Compound, Space group, System, measured, Method, Remark, Result
cinnabar HgTe, -, -, "HgTe (zincblende, F-43m): band gap = 0.0 eV (298 K, zero-gap, direct)", GW (G0W0@PBE), -, calculated energy band gap 0.7 eV
Ca2Mg4SbBi3, P3m1, -, -, PET-OMAD-S (machine-learned potential), -, B0 37 GPa
AuAlPI, R3m, same cell size and shape as AuAlPBr, -, rev-vdW-DF2, -, density of states within about 0.2 eV of the Fermi energy 0.395 states/eV per atom; mean Fermi velocity ⟨vF⟩ 4.856 10⁵ m/s
TiGeO4, Cmmm, -1.6% biaxial strain parallel to (001), -, DFT-PBE, doubtful, static dielectric constant 83
MgMoO3, Cmcm, -, -, DFT-PBEsol, -, density of states within about 0.2 eV of the Fermi energy 0.593 states/eV per atom
NiAg2, Immm, -, -, MACE-MPA-0 (machine-learned potential), -, lowest zone-center optical phonon frequency (negative if imaginary) 100.9 1/cm
CdMn3V4O12, C2/m, -, -, PBE+U, -, a-axis lattice constant 10.59 Å; cell length b 7.598 Å; length of lattice vector c 7.420 Å; lattice angle β of the conventional cell 134.1 deg
CaPbF4, R-3m, -, -, DFT-r2SCAN, -, ΔHf -3.4 eV per atom
CdHg3Se4, P-43m, -, -, PBEsol0, -, calculated energy band gap 0.0 eV
4H-SiC, -, -1.6% biaxial strain parallel to (0001), unstrained SiC (R3m): volume = 10.35 Å³/atom (diffraction), DFT-PBE, -, volume 10 Å3/atom
TiSi, Cmmm, -1.5% biaxial strain parallel to (001), -, DFT-PBEsol, -, lowest zone-center optical phonon frequency (negative if imaginary) 154.7 1/cm
Ba2CaTi3O9, P-3m1, -, -, MACE-MPA-0+D3(BJ) (machine-learned potential), -, single-crystal elastic constant C44 96.83 GPa; Poisson's ratio (Voigt–Reuss–Hill average) 0.256; longitudinal acoustic velocity (polycrystalline average) 7.791 km/s; S-wave velocity of the polycrystalline material 4.463 km/s; ΘD (elastic) 637.3 K
BeCd2S2Se, P3m1, -, -, PET-OMAD-S (machine-learned potential), -, volume 22 Å3/atom
CoNiGeSi, Pmm2, -, -, DFT-PBEsol, without LO-TO splitting, highest phonon wavenumber at q = 0 (without LO–TO splitting) 359 1/cm
Cd2InGaO5, P6_3/mmc, +1.6% biaxial strain parallel to (10-10), -, DFT-PBE, -, volume 14 Å3/atom
2H-CuScO2, P63/mmc, -, -, MACE-MPA-0 (machine-learned potential), -, single-crystal elastic constant C44 14.99 GPa; Poisson's ratio (Voigt–Reuss–Hill average) 0.366
auricupride (AuCu3), -, -1.6% biaxial strain parallel to (001), unstrained AuCu3 (Pm-3m): volume = 13.08 Å³/atom (diffraction), BLYP, -, volume 14 Å3/atom
AlPS4, I222, +1.6% biaxial strain parallel to (001), -, r2SCAN+D3(BJ), -, lowest zone-center optical phonon frequency (negative if imaginary) 73.59 1/cm
ordered Si0.5Ge2.5N4, Pm, "under biaxial strain of +2.4% in the (001) plane, other dimensions fixed", -, DFT (LDA), -, calculated energy band gap 1.9 eV
Sn2SO, -, "two-dimensional structure, ε_biax = +2% in plane", -, PBE+D3(BJ), -, calculated smallest direct gap 1.793 eV
ordered PbS0.5Te0.5, Pmm2, -3% biaxial strain parallel to (100), -, MACE-MPA-0 (machine-learned potential), -, "strain energy Es 11.12 meV per atom; average in-plane normal stress (+ tensile, − compressive) -1.884 GPa"
Ge2ZrTiO6, P4/mmm, -, -, DFT (LDA), -, hole effective mass (harmonic mean over directions) 1.543 m_e
WMoIrAg, Pmm2, +1.6% strain applied along the [100] axis, -, DFT (LDA), -, density of states within about 0.2 eV of the Fermi energy 0.682 states/eV per atom; mean Fermi velocity ⟨vF⟩ 3.930 10⁵ m/s; strain energy Es 4.553 meV per atom; tension-positive uniaxial stress 6.452 GPa
AgNi3In2, P-6m2, -, -, DFT-PBE, -, ΔHf 0.0 eV per atom
zinc-blende AlP, F-43m, -, band gap = 2.43 eV, GW (G0W0@PBEsol), -, calculated energy band gap 2.4 eV
CdMnO3, I4/mcm, -, -, DFT-PBEsol, -, largest atomic spin magnetic moment 2.536 μ_B
GaAlSb2, P3m1, -, -, DFT-r2SCAN, -, "density 4.846 g/cm^3; nearest-neighbor distance averaged over all atoms 2.661 Å; a-axis lattice constant 4.354 Å; length of lattice vector c 21.30 Å; ⟨dNN⟩ (Sb site, 4-fold coordination) 2.665 Å"
MgZnF4, I41/amd, -, -, DFT-PBE, -, electron effective mass 0.46 m_e
CoNi3Ge2Si2, Pm, "under biaxial strain of +1.5% in the (001) plane, other dimensions fixed", -, SevenNet-l3i5 (machine-learned potential), -, "strain energy Es 6.141 meV per atom; average in-plane normal stress (+ tensile, − compressive) 4.935 GPa"
Zn2CdGa2GeO8, Cm, "-1.5% uniaxial strain along [010], other dimensions held", -, DFT-PBE, -, calculated smallest direct gap 0.718 eV
Sc3BSn, Pm-3m, +1% uniaxial strain along [111], "unstrained Sc3BSn (antiperovskite, Pm-3m): a = 4.571 Å", DFT-PBEsol, -, a-axis lattice constant 4.609 Å; density 4.485 g/cm^3; nearest-neighbor distance averaged over all atoms 2.493 Å; minimum first-shell distance around B 2.304 Å; maximum distance from B to its first-shell neighbors 2.304 Å; ⟨ε⊥⟩ -0.220 %
SiO2, P2_12_12_1, +1.5% biaxial strain parallel to (100), "unstrained SiO2 (P42/mnm): optical gap = 8.75 eV (single crystal, 290 K, optical absorption threshold)", DFT-PBE, -, calculated smallest direct gap 5.459 eV